{"compound": "Cd2Hg2Te5Zn", "space_group": "R3m", "method": "GGA-PBEsol", "G_Hill [GPa]": 15.07, "VRH Young's modulus [GPa]": 40.44, "C11 [GPa]": 65.93, "C12 [GPa]": 32.43, "C13 [GPa]": 28.72, "C33 [GPa]": 72.78}
{"compound": "Al4S2Se3", "space_group": "C2/m", "method": "MACE-MPA-0 (machine-learned potential)", "G_Hill [GPa]": 34.61, "VRH Young's modulus [GPa]": 84.33, "polycrystalline Poisson's ratio ν (Hill average)": 0.218, "longitudinal sound velocity v_l (polycrystalline) [km/s]": 5.031, "shear sound speed (polycrystalline) [km/s]": 3.019, "Debye temperature from elastic constants [K]": 367.1}
{"compound": "CdGeNa2Se4", "space_group": "I-42m", "method": "PET-OMat-S (machine-learned potential)", "G_Hill [GPa]": 8.18, "VRH Young's modulus [GPa]": 21.88, "C11 [GPa]": 26.94, "C12 [GPa]": 21.79, "C13 [GPa]": 9.39, "C33 [GPa]": 74.89}
{"compound": "AlGaIn2SSe3", "space_group": "Cm", "method": "PET-OMat-S+D3(BJ) (machine-learned potential)", "G_Hill [GPa]": 17.02, "VRH Young's modulus [GPa]": 42.86, "highest Γ-point phonon frequency of the simulation cell [cm-1]": 369.1, "ΔH_mix relative to In2Ga2SSe3 (Cm) and In2Al2SSe3 (Cm) [meV atom⁻¹]": -6.104, "polycrystalline Poisson's ratio ν (Hill average)": 0.259}
{"compound": "cubic BAs", "space_group": "F-43m", "method": "PET-OMAD-S (machine-learned potential)", "G_Hill [GPa]": 107.7, "VRH Young's modulus [GPa]": 254.8, "C11 [GPa]": 243.3, "C12 [GPa]": 79.04, "C44 [GPa]": 129.2, "highest Γ-point phonon frequency of the simulation cell [cm-1]": 727.5, "observed": "shear modulus = 128 GPa (zincblende, single crystal, averaged), Young's modulus = 388 GPa (cubic, single crystal), C11 = 285 GPa (zinc blende, single crystal, surface acoustic waves and picosecond ultrasonics), C12 = 76 GPa (single crystal, 295 K, picosecond interferometry), C44 = 173 GPa (single crystal, 295 K, picosecond interferometry)"}
{"compound": "Na3TeO3F3", "space_group": "R3", "method": "GGA-PBEsol", "G_Hill [GPa]": 24.43, "VRH Young's modulus [GPa]": 61.93, "C11 [GPa]": 88.76, "C12 [GPa]": 35.98, "C13 [GPa]": 25.12}
{"compound": "O6PbSrTi2", "space_group": "Pmm2", "method": "MACE-MPA-0 (machine-learned potential)", "G_Hill [GPa]": 49.80, "VRH Young's modulus [GPa]": 123.6, "polycrystalline Poisson's ratio ν (Hill average)": 0.241, "longitudinal sound velocity v_l (polycrystalline) [km/s]": 4.820, "shear sound speed (polycrystalline) [km/s]": 2.815, "Debye temperature from elastic constants [K]": 396.8}
{"compound": "Ge5S4Se", "space_group": "C2/m", "method": "PET-OMat-S (machine-learned potential)", "G_Hill [GPa]": 33.72, "VRH Young's modulus [GPa]": 84.42, "polycrystalline Poisson's ratio ν (Hill average)": 0.252, "longitudinal sound velocity v_l (polycrystalline) [km/s]": 4.710, "shear sound speed (polycrystalline) [km/s]": 2.713, "Debye temperature from elastic constants [K]": 326.8}
{"compound": "Li2ZnBr3Cl", "space_group": "Cm", "method": "PET-OMAD-S+D3(BJ) (machine-learned potential)", "G_Hill [GPa]": 7.51, "VRH Young's modulus [GPa]": 19.97, "highest Γ-point phonon frequency of the simulation cell [cm-1]": 385.9, "ΔH_mix relative to Li2ZnBr4 (P-42m) and Li2ZnCl4 (P-42m) [meV atom⁻¹]": 1.48, "polycrystalline Poisson's ratio ν (Hill average)": 0.329, "longitudinal sound velocity v_l (polycrystalline) [km/s]": 2.889}
{"compound": "Ag2BaS2", "space_group": "P-3m1", "method": "PET-OMAD-S (machine-learned potential)", "G_Hill [GPa]": 18.40, "VRH Young's modulus [GPa]": 50.03, "C11 [GPa]": 93.69, "C12 [GPa]": 41.06, "C13 [GPa]": 41.03, "C33 [GPa]": 100.3}
{"compound": "AlGa3N3P", "space_group": "Pm", "method": "GGA-PBEsol", "G_Hill [GPa]": 81.13, "VRH Young's modulus [GPa]": 205.9, "highest Γ-point phonon frequency of the simulation cell [cm-1]": 625.7, "ΔH_mix relative to Ga3AlP4 (Pm) and Ga3AlN4 (Pm) [meV atom⁻¹]": 171.7, "polycrystalline Poisson's ratio ν (Hill average)": 0.269, "theoretical Vickers hardness (H_v, empirical model) [GPa]": 12.25}
{"compound": "SSb6Se2Zn3", "space_group": "Cm", "method": "PET-MAD-S 1.6+D3(BJ) (machine-learned potential)", "G_Hill [GPa]": 20.00, "VRH Young's modulus [GPa]": 51.10, "highest Γ-point phonon frequency of the simulation cell [cm-1]": 319.9, "ΔH_mix relative to ZnSb2Se (R3m) and ZnSb2S (R3m) [meV atom⁻¹]": -0.982, "polycrystalline Poisson's ratio ν (Hill average)": 0.277}